Q: What does PET-OMAD-S (machine-learned potential) give for ZrSi2O6 [C222, no. 21]?
A: The cell volume per atom is 17 Å3/atom.

Q: What does PET-OMat-S (machine-learned potential) give for GeSiP2 [Cm] (+3% biaxial strain in the (010) plane)?
A: The cell volume per atom is 18 Å3/atom.

Task: estimate the DFT (LDA) result for SnSi2 [I-4m2, no. 119] (under biaxial strain of -2.25% in the (001) plane).
Answer: cell volume per atom 23 Å3/atom

Q: What does DFT (LDA) give for Sr2MoTiO6 [P4/mmm, no. 123]?
A: The cell volume per atom is 12 Å3/atom.

Q: What does DFT-PBEsol give for Co2CuSn [F-43m, no. 216] (at 1.5 GPa)?
A: The cell volume per atom is 13 Å3/atom.

Task: estimate the PET-MAD-S 1.6+D3(BJ) (machine-learned potential) result for AuSbV2O7 [C2, no. 5] (under biaxial strain of +1.5% in the (001) plane).
Answer: cell volume per atom 15 Å3/atom

Task: estimate the PET-OMat-S (machine-learned potential) result for MgY2SnS6 [P-6m2, no. 187].
Answer: cell volume per atom 25 Å3/atom

Q: What does DFT-PBE give for Pt2CuAl [P4/mmm, no. 123]?
A: The cell volume per atom is 14 Å3/atom.

Q: What does rev-vdW-DF2 give for Ge2As2Te5 [P-3m1, no. 164] (under biaxial strain of +2.4% in the (0001) plane)?
A: The cell volume per atom is 29 Å3/atom.

Q: What does LDA+U+SOC give for MgTe [Fm-3m]?
A: The cell volume per atom is 25 Å3/atom.
In the lab, MgTe (P63mc) shows a volume of 32.42 Å³/atom (diffraction).

Q: What does DFT-PBEsol give for GeSi3C4 [R3m] (at 5 GPa)?
A: The cell volume per atom is 11 Å3/atom.

Q: What does DFT-PBE give for RuMnPtNi [Pmmm, no. 47]?
A: The cell volume per atom is 13 Å3/atom.